First-principles data

| Formula | Symmetry | System | Theory | Remark | Result | lab value |
|---|---|---|---|---|---|---|
| (010)-oriented CaY5Ag6 surface | Cmmm, orthorhombic | - | r2SCAN | - | DFT-r2SCAN H2O adsorption energy -0.99 eV; DFT-r2SCAN NH3 adsorption energy -1.05 eV; adsorption energy of H2O relative to that of NH3 at the r²SCAN level 0.063 eV | - |
| InSb2Se3 | C2/m, monoclinic | - | r2SCAN+rVV10 | - | density 5.70 g/cm3; energy above the convex hull of competing phases 178 meV per atom; crystal binding energy relative to isolated atoms 2.96 eV atom⁻¹; density of states at the Fermi energy 0.07 per eV per atom | - |
| Ti16GaSi31 | C2, monoclinic | - | PBEsol | - | net magnetic moment μ 0.00 μB per atom | - |
| CdNi2TeO6 | R3, rhombohedral | neutral vacancy on the O sublattice, O-rich | r2SCAN+U | - | formation energy 3.11 eV | - |
| MgSc10Hf4O24 | P-1, triclinic | no spin | r2SCAN | - | atomic volume 11.7 Å3/atom | - |
| (110)-oriented Ti2GaSb3 surface | P-4m2, tetragonal | - | r2SCAN | - | surface energy per unit area 0.95 J/m^2 | - |
| (112)-oriented CaCu2Ga2 surface | I4/mmm, tetragonal | - | the study of adsorption in HSE06 (starting from r2SCAN's structures) | - | ΔE_S* (HSE06) -1.494 eV | - |
| RbNaSmNbO5 | P4/nmm, tetragonal | - | HSE06 | 4f levels left out | calculated band gap 5.01 eV | - |
| CaHgO2 | R-3m | - | HSE06 | - | calculated Eg^dir 4.31 eV; density 6.48 g/cm3; energy above the convex hull of competing phases -129 meV per atom | - |
| Fe14ZnGe | Cmmm, orthorhombic | - | r2SCAN | - | shear modulus μ 62 GPa; elastic modulus 166 GPa | - |
| LiAsSe2 | Cc, monoclinic | - | HSE06 | - | calculated Eg^dir 1.36 eV; calculated fundamental gap including spin–orbit effects 1.24 eV | band gap = 1.11 eV (powder), band gap = 1.06 eV (powder) |
| Ag2Ga2SeS3 | C2, monoclinic | - | r2SCAN | - | net magnetic moment μ 0.00 μB per atom | - |
| CdZnGe2P4 | I-4, tetragonal | Al at an interstitial site | r2SCAN, against HSE06's band edges | - | donor ionisation energy (EC − ED) 0.41 eV; acceptor level position above Ev 1.43 eV; ionization energy of the deepest defect level, measured from the nearer band edge 0.86 eV | - |
| C3As4 | P-43m, cubic | no spin | r2SCAN | - | density 5.85 g/cm3; crystal binding energy relative to isolated atoms 4.02 eV atom⁻¹; density of states at the Fermi energy 0.057 per eV per atom | - |
| Ba2CdSe3 | Pnma, orthorhombic | - | r2SCAN+rVV10 | - | net magnetic moment μ 0.00 μB per atom | - |
| AgRhTe4 | P2/m, monoclinic | - | r2SCAN | - | density 7.36 g/cm3; energy above the convex hull of competing phases 20 meV per atom; crystal binding energy relative to isolated atoms 3.14 eV atom⁻¹; density of states at the Fermi energy 0.32 per eV per atom | - |
| cubic AgIn5S8 | - | - | r2SCAN+rVV10 | - | density 4.90 g/cm3; energy above the convex hull of competing phases -21 meV per atom; crystal binding energy relative to isolated atoms 3.64 eV atom⁻¹ | AgIn5S8 (spinel, Fd-3m): density = 4.85 g/cm³ (directly measured, not X-ray) |
| HfNb5C6 | C2/m | - | r2SCAN | - | atomic volume 11.4 Å3/atom | - |
| CuZn2GaTe4 | I-42m, tetragonal | - | HSE06+D3 | - | calculated Eg^dir 1.91 eV; calculated fundamental gap including spin–orbit effects 1.62 eV; density 5.98 g/cm3; energy above the convex hull of competing phases 4 meV per atom | - |
| Nb8Mo7SbO32 | Fmm2, orthorhombic | - | HSE06 | - | net magnetic moment μ 0.06 μB per atom | - |
| (215)-oriented ordered W0.4Mo0.6 surface | I4/mmm, tetragonal | - | r2SCAN | - | surface energy per unit area 3.36 J/m^2 | - |
| Cd8Zn3ReTe12 | P1 | - | r2SCAN+rVV10 | - | net magnetic moment μ 0.00 μB per atom | - |
| Y3ZrO | Pm-3m | (100) surface | r2SCAN+rVV10 | - | surface energy per unit area 1.26 J/m^2 | - |
| CrCoAs | P-62m, hexagonal | - | r2SCAN | - | atomic volume 13.3 Å3/atom | - |